- CaSnSb2O8 in C2/m: GGA-PBEsol (remark: doubtful: it relaxed to a cell whose proportions differ from the given one's by over 8%) transverse elastic wave velocity in the polycrystal 3.632 km/s, θ$_D$ from the mean sound velocity 519.4 K
- RuAl$_2$ in Cmcm, orthorhombic: GGA-PBEsol transverse elastic wave velocity in the polycrystal 3.913 km/s, θ$_D$ from the mean sound velocity 541.5 K; vs measured: RuAl2 (orthorhombic TiSi2 type, Fddd): Debye temperature = 520 K (ceramic, from elastic constants, ultrasonic pulse echo)
- Fe$_4$Ir$_2$GaSn in P-4m2, tetragonal, in the Fe$_4$Ir$_2$GaGe lattice: r²SCAN transverse elastic wave velocity in the polycrystal 2.159 km/s, θ$_D$ from the mean sound velocity 309.6 K
- Sc$_2$GaAlN$_4$ in Cm, monoclinic: GGA-PBEsol transverse elastic wave velocity in the polycrystal 5.248 km/s, θ$_D$ from the mean sound velocity 800.8 K
- Fe$_5$PtPdNi in Imma, orthorhombic: MACE-MPA-0 (machine-learned potential) transverse elastic wave velocity in the polycrystal 2.397 km/s, θ$_D$ from the mean sound velocity 341.3 K
- Be$_5$STe$_4$ in Imm2, orthorhombic: GGA-PBEsol transverse elastic wave velocity in the polycrystal 3.028 km/s, θ$_D$ from the mean sound velocity 365.5 K
- MgMoN$_2$ in P3m1, trigonal, P3m1 ordering, 25% unlike pairs: PET-OMAD-S (machine-learned potential) transverse elastic wave velocity in the polycrystal 4.238 km/s, θ$_D$ from the mean sound velocity 657.0 K
- SrSn$_2$Te$_3$ in Immm, orthorhombic: DFT-LDA transverse elastic wave velocity in the polycrystal 2.007 km/s, θ$_D$ from the mean sound velocity 208.9 K
- RuCo5 in P-62m: GGA-PBEsol transverse elastic wave velocity in the polycrystal 3.564 km/s, θ$_D$ from the mean sound velocity 535.0 K
- CuGeSiP$_3$ in Cc, monoclinic: PET-MAD-S 1.6 (machine-learned potential) transverse elastic wave velocity in the polycrystal 3.424 km/s, θ$_D$ from the mean sound velocity 428.8 K
- KAcCl$_4$ in Imma, orthorhombic: MACE-MPA-0 (machine-learned potential) transverse elastic wave velocity in the polycrystal 1.746 km/s, θ$_D$ from the mean sound velocity 182.1 K
- YCuSe$_2$ in C2/m, monoclinic: GGA-PBEsol transverse elastic wave velocity in the polycrystal 2.205 km/s, θ$_D$ from the mean sound velocity 260.8 K